First-principles data

NbZrN in No. 123
functional: DFT (r2SCAN)
bulk modulus: 217 GPa

Tc2Ru3C in P-6m2
functional: DFT (r2SCAN)
bulk modulus: 342 GPa

Be3Al2Si6O18 in P6/mcc
functional: DFT (r2SCAN)
bulk modulus: 186 GPa
experimental value: bulk modulus = 180 GPa (beryl, hexagonal, single crystal, single-crystal elasticity measurement)

Pb3MgS4 in P4/mmm
functional: DFT (r2SCAN)
bulk modulus: 57 GPa

tetraphosphorus triselenide (P4Se3) in No. 160
functional: r2SCAN+rVV10
bulk modulus: 10 GPa

Be3GeS5 in No. 20
functional: DFT (r2SCAN)
bulk modulus: 72 GPa

MgZn2N2 in P-3m1
functional: DFT (r2SCAN)
bulk modulus: 144 GPa

Al2Be2CSe2S in No. 25
functional: DFT (r2SCAN)
bulk modulus: 100 GPa

CdAgSbSe4 in No. 82
functional: r2SCAN+rVV10
bulk modulus: 34 GPa

magnesium metasilicate (MgSiO3) in No. 60
functional: DFT (r2SCAN)
bulk modulus: 117 GPa
experimental value: bulk modulus = 112 GPa (protoenstatite)

Hg2TeI2 in No. 19
functional: r2SCAN+rVV10
bulk modulus: 11 GPa

paramontroseite VO2 in Pnma
functional: r2SCAN+U
bulk modulus: 146 GPa
experimental value: VO2 (monoclinic M1, P21/c): bulk modulus = 194 GPa (single crystal, 300 K, single-crystal XRD equation of state)

YGe3 in No. 65
functional: DFT (r2SCAN)
bulk modulus: 80 GPa

ZnMgGe2As4 in No. 17
functional: r2SCAN+rVV10
bulk modulus: 66 GPa

VSnMgO3F3 in No. 14
functional: DFT (r2SCAN)
bulk modulus: 148 GPa

Pd6Ca2B in No. 225
functional: DFT (r2SCAN)
bulk modulus: 125 GPa

NbTi4N4 in No. 156
functional: DFT (r2SCAN)
bulk modulus: 268 GPa

BeLi6O4 in No. 186
functional: DFT (r2SCAN)
bulk modulus: 98 GPa

Heusler SnAg2Li
functional: DFT (r2SCAN)
bulk modulus: 69 GPa

Cu2SiTe2Se in Cmc21
functional: DFT (r2SCAN)
bulk modulus: 61 GPa

ThMg2SiN4 in No. 152
functional: DFT (r2SCAN)
bulk modulus: 134 GPa

GaGe2Si2As in No. 156
functional: DFT (r2SCAN)
bulk modulus: 79 GPa

In3S4 in No. 166
functional: DFT (r2SCAN)
bulk modulus: 31 GPa

PbSb2Te in No. 160
functional: r2SCAN+rVV10
bulk modulus: 34 GPa